DFT results

crystal	space group	system	theory	remark	result	experiment
PtPdSi2	Pmc21	(010) surface, 17.8 Å film	GGA-PBE	doubtful: it includes the strain energy of another functional's geometry	surface energy σ 1.96 J/m^2	-
InSbSeTe2	R3m, #160	-	HSE06@PBE	doubtful: the step to a band edge, which was taken from another method's bands, may not hold here	calculated energy band gap 0.18 eV	-
HfZr2TiSi4	Pm, #6	-	GGA-PBE	-	E_form -0.85 eV per atom	-
LiMg2Sn	Cm	(010) surface, 6.7 Å film	DFT-LDA	-	mean density of states in a window of roughly ±0.2 eV centred on E_F 0.316 states/eV per atom	-
(110) Ru2Cu3Al5 surface	C2/m, #12	15.9-Å-thick slab	BLYP	-	mean density of states in a window of roughly ±0.2 eV centred on E_F 0.397 states/eV per atom	-
Co	Fm-3m	(111) surface, 12.0 Å film	GGA-PBEsol	-	surface energy σ 2.41 J/m^2	Co (Fm-3m): mean surface energy = 2.282 J/m² (high temperature, near melting point)
MnSb	-	film with its surfaces parallel to the (10-10) planes, about 10 Å thick, with arsenic in place of the outermost antimony	GGA-PBEsol	-	⟨d_NN⟩ 2.598 Å; thickness excluding van der Waals radii 8.564 Å; distance from a substituent to the closest unsubstituted atom of the slab 2.516 Å	-
Hf2TiCN2	P3m1, #156	neutral vacancy on the nitrogen sublattice (next to 6 Hf), vs. pure elements, 24 atoms/cell	PET-MAD-S 1.6 (machine-learned potential)	-	defect formation enthalpy ΔH_f 3.80 eV	-
Mg2CdZnO4	P4/mmm, #123	neutral fluorine interstitial, 32-atom supercell	r2SCAN+rVV10	doubtful	total spin magnetic moment of the cell 0.353 μB; maximum site-projected spin moment 0.148 μB	-
Sn3GeO8	C2/m	neutral O vacancy (site 1 of 3), 36-atom cell	PBE+D3(BJ)	-	calculated widest gap in the density of states around E_F 1.157 eV; calculated energy separation between the highest filled and lowest empty states 1.157 eV	-
2H-WSSe	P63mc	sheet, 2 layers	r2SCAN+rVV10	-	calculated minimum direct band gap 1.338 eV	WSSe (alloy, P63/mmc): optical gap = 1.77 eV (1 layer, micro-photoluminescence peak)
NaBiTi2O6	R3	neutral Bi-on-Ti antisite (6-fold site), 40-atom cell	r2SCAN+D3(BJ)	-	total spin magnetic moment of the cell 1 μB; maximum site-projected spin moment 0.146 μB	-
ScTaReZn	F-43m, #216	neutral vacancy on the zinc sublattice, 32-atom supercell	GGA-PBEsol	-	mean density of states in a window of roughly ±0.4 eV centred on E_F 0.657 states/eV per atom	-
GaAl2B3As6	Cm, #8	-	GGA-PBE	-	average distance from Al to its 4 nearest neighbors 2.433 Å; average distance from B to its 4 nearest neighbors 2.160 Å	-
(110) B2 CsH surface	-	21.8-Å-thick slab	PBE+D3(BJ)	-	electron affinity χ 0.55 eV	-
(10-11) Ga3Ge2 surface	R-3m, #166	5.3-Å-thick slab	GGA-PBE	-	electron work function 4.03 eV	-
LaCrO3	R-3c, #167	-	revPBE	-	calculated widest gap in the density of states around E_F 1.500 eV; calculated energy separation between the highest filled and lowest empty states 1.500 eV	LaCrO3 (Pnma): band gap = 3.21 eV (powder)
Bi2Sb2Se3STe2	Pm, #6	2D sheet, number of layers: 2	PBE+D3	-	harmonic mean of the directional hole effective masses 0.822 mₑ	-
In2GaAlS6	R3	neutral Al-on-In antisite (site 2 of 2), 30-atom cell, from the pure elements	DFT-LDA	doubtful: it includes the strain energy of another functional's geometry	defect formation enthalpy ΔH_f -0.98 eV	-
CoNiSi4	R-3m	Zn substituting for Si (10-fold site), 1 in 16	r2SCAN meta-GGA	-	lattice parameter a 3.783 Å; unit cell dimension c 18.55 Å; average distance from the dopant site to its 10 nearest neighbors 2.545 Å; volume change per atom 1.049 %	-
(11-20) In3Al2As4Sb surface	R3m, #160	8.6-Å-thick slab	PBE+D3	-	calculated energy band gap 1.09 eV	-
Ga2Al2N3P	P3m1, #156	neutral vacancy on the phosphorus sublattice, 32-atom supercell	GGA-PBEsol	-	mean density of states in a window of roughly ±0.4 eV centred on E_F 0.115 states/eV per atom	-
MoAs	P63/mmc, #194	neutral arsenic self-interstitial, 32-atom supercell	GGA-PBE	-	mean density of states in a window of roughly ±0.4 eV centred on E_F 0.501 states/eV per atom	-
Al2AsSb	R3m, #160	neutral vacancy on the aluminum sublattice (next to 1 As and 3 Sb), vs. pure elements, 28 atoms/cell	r2SCAN meta-GGA	doubtful: it includes the strain energy of another functional's geometry	defect formation enthalpy ΔH_f 2.99 eV	-
CdZnSe2	P-4m2, #115	neutral antisite zinc on the cadmium sublattice, 32-atom supercell	GGA-PBEsol	-	average displacement of first-nearest-neighbor atoms away from the defect site -0.147 Å; maximum atomic displacement in the host lattice 0.147 Å	-
zinc-blende BSb	-	-	HSE06 hybrid DFT	-	calculated widest gap in the density of states around E_F 1.242 eV; calculated energy separation between the highest filled and lowest empty states 1.242 eV	-
c-BP	-	-	GGA-PBEsol	-	atomic volume 11.5 Å^3/atom	volume = 11.68 Å³/atom (diffraction)
AuIn2	Fm-3m, #225	neutral gold self-interstitial, 24-site supercell, μ_In at the In-rich limit	MACE-MPA-0 (machine-learned potential)	-	defect formation enthalpy ΔH_f 1.26 eV	-
GeO	P4/nmm, #129	2D sheet, number of layers: 3	r2SCAN+rVV10	-	ionization energy 5.09 eV	-
Ge4Si	I-4m2, #119	aluminum substitutional on germanium (site 2 of 5), 6.25% Al-doped	GGA-PBE	-	lattice parameter a 4.022 Å; unit cell dimension c 28.62 Å; average distance from the dopant site to its 4 nearest neighbors 2.472 Å; volume change per atom 0.519 %	-
(001) Sc4InN5 surface	I4/m, #87	6.8-Å-thick slab	GGA-PBEsol	-	electron affinity χ 2.83 eV	-
AlCu	C2/m	(100) surface, 11.3 Å film	GGA-PBEsol	-	electron work function 4.67 eV	-